Task: estimate the PBE result for Ga-site Ge (Ge_Ga) (site 2 of 5) in trigonal Ga₅Al₃N₈ (P3m1) (1 in 15) (remark: doubtful).
Answer: substitutional energy 2.3 eV

Q: What does r2SCAN give for Bi-site Sn (Sn_Bi) in a sheet of MnBi₂Te₄ (25% Sn) (remark: doubtful: the moment doesn't fit the electron count, so bands are partly filled on this k-mesh)?
A: The calculated widest DOS gap near the Fermi level E_F is 0.396 eV and the calculated highest occupied to lowest unoccupied eigenvalue gap is 0.000 eV.

Task: estimate the r2SCAN result for a (110) film of BeSnP2 (about 10 Å thick (on the ordered crystal's own axes), with Sb for the outermost P).
Answer: VBM depth below vacuum 4.8 eV

Task: estimate the PBEsol result for rhombohedral AlInGa₂S₆ (R3).
Answer: mean atomic volume 19 Å3/atom

Task: estimate the r2SCAN result for orthorhombic GeSiO₄ (C222₁).
Answer: mean atomic volume 14 Å3/atom

Task: estimate the PBE result for Re-site vanadium in cubic Ti₂ReRu (Fm3̄m) (1 in 8).
Answer: mean density of states in a window of roughly ±0.4 eV centred on E_F 0.641 states/eV per atom, spin polarisation in the vicinity of the Fermi level 1.93 %, net spin magnetisation per cell 2.298 μB and largest local spin magnetic moment μ_spin 1.735 μB

Task: estimate the PET-OMAD-S (machine-learned potential) result for the (010) surface of AlGaAs2 (Cm) (17.9 Å film).
Answer: surface energy per unit area 0.6 J m-2

Q: What does r²SCAN0 give for monoclinic BiSb₃SeTe₅ (Cm)?
A: The calculated widest DOS gap near the Fermi level E_F is 0.924 eV and the calculated highest occupied to lowest unoccupied eigenvalue gap is 0.924 eV.

As measured, the (110) surface of GaAs (F-43m) has an electron affinity of 4.07 eV (single crystal, (110) face, photoelectric threshold minus gap).
Q: What does HSE06@PBE give for the (110) GaAs surface (4.1 Å film)?
A: The electron affinity χ is 3.5 eV.

Task: estimate the r2SCAN result for a neutral H interstitial in PaN (Fm-3m) (32-atom cell).
Answer: mean density of states in a window of roughly ±0.4 eV centred on E_F 0.669 states/eV per atom

Q: What does LDA give for a neutral Ge-site vacancy (V_Ge) in monoclinic GeSi₂N₄ (P2₁/m) (28-atom cell) (remark: doubtful: the moment doesn't fit the electron count, so bands are partly filled on this k-mesh)?
A: The calculated widest DOS gap near the Fermi level E_F is 2.796 eV and the calculated highest occupied to lowest unoccupied eigenvalue gap is 0.000 eV.

Measurements on Sn (Fd-3m) find a volume of 34.19 Å³/atom (diffraction).
Task: estimate the LDA result for α-Sn (Fd-3m).
Answer: mean atomic volume 34 Å3/atom